(100) BiMg8 surface (I4/mmm), 14.6 Å thick film by r²SCAN → avg. NN distance r_NN 3.132 angstrom, distance between the top and bottom atomic planes of the slab 12.79 angstrom, shortest interatomic contact 3.114 angstrom
VSnS2Se2 (P2/m) by LDA (remark: doubtful: it includes the strain energy of another functional's geometry) → ΔE_f -0.53 eV per atom
SrPt3 (C2/m) by r²SCAN → N(E) within ~0.4 eV of E_F 0.545 states/eV per atom
TiHf3Pb4O12 (Pm), antimony incorporated on the lead sublattice (site 3 of 3), 1 of 8 replaced by PBEsol+DMFT → maximum long-time d-shell magnetic moment in the paramagnetic phase 0.950 Bohr magnetons, maximum instantaneous local moment of a d shell 1.353 Bohr magnetons
RbClF (I4/mmm) by SevenNet-l3i5 (machine-learned potential) (remark: without LO-TO splitting) → highest Γ-point phonon frequency 391 cm⁻¹
TiCu2Rb2S4 (P4_2/mcm), mercury incorporated on the copper sublattice, 1 of 8 replaced by r2SCAN+rVV10 → substitution energy E_sub 2.13 eV
TaNbPd (P4/nmm), (100) surface, 4.9 Å film by r2SCAN+SOC → N(E) within ~0.2 eV of E_F 1.032 states/eV per atom
Mg2PN3 (Cmc21), Se substituting for N (next to 2 P), 1 in 18 by DD-RSH-CAM → calculated max. energy gap near E_F 3.079 eV, calculated occupied-unoccupied gap 1.970 eV, net spin magnetization integrated over the cell 1 Bohr magnetons, largest single-site spin moment (m_max) 0.165 Bohr magnetons; vs experiment: undoped Mg2PN3 (Cmc21): band gap 5.3 eV (powder, N K-edge X-ray emission and absorption spectroscopy)
CaC2N2S2 (C2/c) by PET-MAD-S 1.6 (machine-learned potential) → ΔE_f -0.58 eV per atom
ScRh3Si7 (R-3c), In substituting for Si (9-fold site), 1 in 28 by r²SCAN → substitution energy E_sub 0.93 eV
Hg3S2Se (Cc) by HISS → calculated band gap E_g 0.54 eV
AlGa4N2P3 (R3m) by PET-OMAD-S (machine-learned potential) → minimum optical phonon frequency ω_min at the Γ point (imaginary modes negative) 57.25 cm⁻¹
1:2 ordered perovskite barium calcium tantalate by r2SCAN+D3(BJ)-ATM → calculated max. energy gap near E_F 3.864 eV, calculated occupied-unoccupied gap 3.864 eV
Al3Zn2LiNi3Sc3 (Imm2) by PET-OMat-S (machine-learned potential) → ΔE_f -0.48 eV per atom
ZnCd3Te4 (Pmc2_1), neutral tellurium vacancy defect (site 1 of 4), 32-atom supercell by CAM-B3LYP+SOC → calculated max. energy gap near E_F 3.281 eV, calculated occupied-unoccupied gap 3.281 eV
orthorhombic lanthanum iron oxide, hafnium incorporated on the lanthanum sublattice, 1 of 8 replaced by HSE06 → N(E) within ~0.4 eV of E_F 0.054 states/eV per atom, spin polarisation in the vicinity of the Fermi level -100 %, net spin magnetization integrated over the cell 39 Bohr magnetons, largest single-site spin moment (m_max) 4.161 Bohr magnetons